{"compound": "PdAg2Br4", "space_group": "P4/mmm", "method": "DFT-PBEsol", "V/N [Å³ per atom]": 24.8}
{"compound": "InHg2AgSe4", "space_group": "Cm", "method": "MACE-MPA-0 (machine-learned potential)", "bulk modulus K [GPa]": 39}
{"compound": "CaZn4Cu", "space_group": "Cmmm", "system": "+1.5% biaxial strain in the (001) plane, other dimensions held", "method": "DFT-PBEsol", "theoretical bandgap energy [eV]": 0.00}
{"compound": "Sc5Al3N8", "space_group": "P3m1", "method": "DFT-r2SCAN", "theoretical minimum direct band gap [eV]": 2.318}
{"compound": "PbAgGd", "space_group": "P6_3/mmc", "method": "PET-OMat-S (machine-learned potential)", "remark": "without LO-TO splitting", "maximum zone-center phonon frequency (no LO-TO splitting) [1/cm]": 142}
{"compound": "Ta2NbTi2C5", "space_group": "R3m", "system": "biaxial ε_∥ = +0.5%, (10-10) plane", "method": "DFT-PBE", "density of states N(E) averaged over approximately E_F ± 0.2 eV [states/eV per atom]": 0.312, "strain-induced change in total energy [meV per atom]": 0.989, "average in-plane stress (tensile positive) [GPa]": 3.037}
{"compound": "Mo3Ru3Co", "space_group": "R3m", "system": "+1.5% biaxial strain in the (0001) plane", "method": "PET-OMat-S (machine-learned potential)", "strain-induced change in total energy [meV per atom]": 9.275, "average in-plane stress (tensile positive) [GPa]": 6.616}
{"compound": "Pt", "space_group": "Fm-3m", "method": "rSCAN", "density of states N(E) averaged over approximately E_F ± 0.2 eV [states/eV per atom]": 1.704, "Fermi velocity averaged over the Fermi surface [10⁵ m/s]": 4.442}
{"compound": "TaCu", "space_group": "P-6m2", "method": "DFT-PBEsol", "density of states N(E) averaged over approximately E_F ± 0.2 eV [states/eV per atom]": 0.635, "Fermi velocity averaged over the Fermi surface [10⁵ m/s]": 4.816}
{"compound": "NbWMo", "space_group": "Fmm2", "system": "+3.6% biaxial strain in the (001) plane", "method": "DFT-PBEsol", "longest center-to-vertex distance in the Nb coordination polyhedron [Å]": 2.858, "strain component in the direction normal to (001) [%]": -3.269}
{"compound": "bismuth niobate", "space_group": "Cmmm", "system": "at p = 4 GPa", "experiment": "BiNbO4 (P-1) at ambient pressure: volume = 13.55 Å³/atom (diffraction)", "method": "PBEsol+SOC", "V/N [Å³ per atom]": 13.7}
{"compound": "Ni8CN", "space_group": "Fm-3m", "system": "in the unit cell of Fe8CN", "method": "DFT-r2SCAN", "density of states N(E) averaged over approximately E_F ± 0.2 eV [states/eV per atom]": 1.468, "spin polarization near E_F [%]": -74.59, "largest single-site spin moment (m_max) [μB]": 0.852}
{"compound": "ZrV2H4", "space_group": "I41/a", "system": "+1.2% biaxial strain in the (110) plane", "method": "MACE-MPA-0 (machine-learned potential)", "strain-induced change in total energy [meV per atom]": 2.036, "average in-plane stress (tensile positive) [GPa]": 3.171}
{"compound": "Ni2GeSi", "space_group": "Pmn21", "system": "+2% biaxial strain in the (010) plane", "method": "DFT-PBE", "V/N [Å³ per atom]": 13.3}
{"compound": "PtAl3", "space_group": "Cmmm", "method": "PET-OMat-S (machine-learned potential)", "V/N [Å³ per atom]": 15.5}
{"compound": "Ge2HfSnO6", "space_group": "P4/mmm", "method": "DFT-PBE", "conduction-band effective mass [m_0]": 0.30}
{"compound": "wurtzite copper(I) chloride", "space_group": "P6_3mc", "system": "biaxial ε_∥ = +0.5%, (0001) plane", "experiment": "unstrained CuCl (phase not stated): density = 4.14 g/cm³ (cubic crystals); unstrained CuCl (wurtzite, P63mc): a = 3.91, c = 6.42 Å (high-temperature phase)", "method": "DFT-PBE", "unit-cell edge length a [Å]": 3.850, "c-axis lattice parameter [Å]": 6.308, "mass density [g/cm^3]": 4.061, "mean distance to the closest neighbouring atom [Å]": 2.349, "minimum first-shell coordination distance d_min of Cu [Å]": 2.349, "longest center-to-vertex distance in the Cu coordination polyhedron [Å]": 2.364}
{"compound": "TaNaS3", "space_group": "R3c", "method": "SevenNet-0+D3(BJ) (machine-learned potential)", "remark": "without LO-TO splitting", "maximum zone-center phonon frequency (no LO-TO splitting) [1/cm]": 461}
{"compound": "Al2GaN2P", "space_group": "P2_1", "method": "DFT-PBE", "unit-cell edge length a [Å]": 5.856, "b-axis length [Å]": 5.474, "c-axis lattice parameter [Å]": 5.864, "mass density [g/cm^3]": 3.707, "mean distance to the closest neighbouring atom [Å]": 2.003, "conventional-cell β [°]": 119.5}
{"compound": "MgKP", "space_group": "P4/nmm", "method": "GW (G0W0@PBE)", "theoretical bandgap energy [eV]": 2.49}
{"compound": "MoTaN2", "space_group": "P-6m2", "method": "DFT (LDA)", "V/N [Å³ per atom]": 9.9}
{"compound": "MgP2TiSe6", "space_group": "C2", "method": "r²SCAN+D3(BJ)", "remark": "not the ground state; doubtful: it includes the strain energy of another functional's geometry", "heat of formation [eV per atom]": -0.66}
{"compound": "nickel orthotellurate", "space_group": "R3", "system": "ferromagnetic (10-10) planes stacked antiferromagnetically", "experiment": "Ni3TeO6 (R3): volume = 10.34 Å³/atom (diffraction)", "method": "DFT-r2SCAN", "V/N [Å³ per atom]": 10.3}
{"compound": "GaBNAs", "space_group": "P-6m2", "method": "PBE+D3(BJ)", "remark": "without LO-TO splitting", "maximum zone-center phonon frequency (no LO-TO splitting) [1/cm]": 915}
{"compound": "NaLaZr2O6", "space_group": "Imm2", "system": "+1% uniaxial strain along [010]", "method": "DFT-PBEsol", "lowest Γ-point phonon frequency excluding acoustic modes (imaginary reported as negative) [1/cm]": -36.51, "average high-frequency dielectric constant": 4.837, "directionally averaged long-wavelength refractive index": 2.199}
{"compound": "Ga2HgSr2O6", "space_group": "R-3m", "system": "in the unit cell of Ba2HgGa2O6", "method": "PBE+D3", "conduction-band effective mass [m_0]": 0.21}
{"compound": "ordered Ge1.5Si1.5N4", "space_group": "P-6", "system": "(0001) in-plane biaxial strain of -2.25%, no out-of-plane cell relaxation", "method": "AM05", "theoretical minimum direct band gap [eV]": 3.535}
{"compound": "NbTaCN", "space_group": "Pmm2", "system": "-1% strain applied along the [010] axis", "method": "DFT-PBE", "density of states N(E) averaged over approximately E_F ± 0.2 eV [states/eV per atom]": 0.519, "strain-induced change in total energy [meV per atom]": 2.813, "uniaxial stress (tension positive) [GPa]": -7.856}
{"compound": "Zr2As3PS12", "space_group": "Pm", "system": "strained +2.25% in shear between [001] and [010]", "method": "DFT-PBE", "remark": "without LO-TO splitting", "maximum zone-center phonon frequency (no LO-TO splitting) [1/cm]": 607}
{"compound": "ordered ZnS0.5Se0.5", "space_group": "P3m1", "system": "biaxial ε_∥ = -0.8%, (0001) plane", "method": "LAK", "theoretical minimum direct band gap [eV]": 2.518}
{"compound": "α-tantalum hemicarbide", "space_group": "P-3m1", "system": "biaxial ε_∥ = +2%, (0001) plane", "method": "WC", "density of states N(E) averaged over approximately E_F ± 0.2 eV [states/eV per atom]": 0.251, "Fermi velocity averaged over the Fermi surface [10⁵ m/s]": 3.977}
{"compound": "ordered Sr0.5Ca0.5O", "space_group": "R-3m", "method": "rigid-ion Morse (force field)", "lowest Γ-point phonon frequency excluding acoustic modes (imaginary reported as negative) [1/cm]": 162.3}